Li5PSe (P4/mmm) was studied in SCAN, where its formation enthalpy equals -1.02 eV/atom.
Within HSE06+D3(BJ), PdPtSn2S8 (P-1) ((100) biaxial strain, ε = +2.4%) is found to have a mean atomic volume of 20.2 Å^3/atom.
ordered BeS0.5Se0.5 (P-4m2) (at p = 2 GPa) was studied in HSE12s, where its computed band gap equals 3.34 eV.
Within DFT (PBEsol), MgScPt (Cmcm) is found to have a frequency of the lowest Γ-point optical mode (negative values denote imaginary frequencies) of 67.71 cm^-1.
Within DFT (PBEsol), Hf2AlC (R3m) is found to have a DOS near E_F (about ±0.2 eV) of 0.294 states/eV per atom, a Fermi-surface average of v_F of 5.306 10⁵ m/s, a VRH shear modulus G of 105.9 GPa, an isotropic Young's modulus in the Voigt–Reuss–Hill (VRH) scheme of 254.5 GPa, a second-order elastic constant C11 of 298.3 GPa and a second-order elastic constant C12 of 70.02 GPa.
Sr3CaS4 (Pm-3m) was studied in DFT (PBEsol), where its computed band gap equals 2.26 eV.
rock-salt MgSe was studied in PET-MAD-S 1.6 (machine-learned potential), where its mean atomic volume equals 20.5 Å^3/atom.
ordered Ta0.25Nb0.75C (Pm-3m) was studied in SCAN+rVV10, where its mean atomic volume equals 11.1 Å^3/atom.
TaVSi2As2 (P4mm) was studied in DFT (PBEsol), where its DOS near E_F (about ±0.2 eV) equals 0.264 states/eV per atom, its VRH shear modulus G equals 111.5 GPa, its isotropic Young's modulus in the Voigt–Reuss–Hill (VRH) scheme equals 273.5 GPa, its second-order elastic constant C11 equals 303.0 GPa, its second-order elastic constant C12 equals 109.0 GPa and its second-order elastic constant C13 equals 83.59 GPa.
ordered Cd0.75Hg0.25S0.5Se0.5 (R3m) ([0001], [11-20] shear strain component = +2.25%) was studied in HSE06 hybrid DFT, where its frequency of the lowest Γ-point optical mode (negative values denote imaginary frequencies) equals 23.93 cm^-1.
Within r2SCAN meta-GGA, ordered InBr0.75Cl0.25 (Cm) is found to have a directional harmonic mean hole mass ⟨1/m_h*⟩⁻¹ of 0.352 mₑ, a VRH shear modulus G of 7.28 GPa, an isotropic Young's modulus in the Voigt–Reuss–Hill (VRH) scheme of 18.70 GPa, a Γ-point frequency of the computational cell's topmost phonon branch of 129.5 cm^-1, an E_mix (ref. InCl and InBr, both Cmcm) of 3.363 meV/atom and a ν (Hill average) of 0.285.
Within optPBE-vdW, CuAl5 (Pmmm) is found to have a computed band gap of 0.00 eV.
PbMgSnSe3 (Imm2) was studied in AM05, where its mean atomic volume equals 26.0 Å^3/atom.
In the lab, WN (P-6m2) shows a bulk modulus of 342 GPa (powder, hydrostatic volume compression). Within r2SCAN meta-GGA, delta-WN (P-6m2) is found to have a bulk modulus K of 401 GPa.
Within DFT-LDA, RbCaSbBr6 (P312) (remark: doubtful: it relaxed to a cell whose proportions differ from the given one's by over 8%) is found to have a formation enthalpy of -1.76 eV/atom.
CaZnGe (P4/nmm) (cell parameters taken from CaZnSn) was studied in DFT-LDA, where its DOS near E_F (about ±0.2 eV) equals 0.236 states/eV per atom.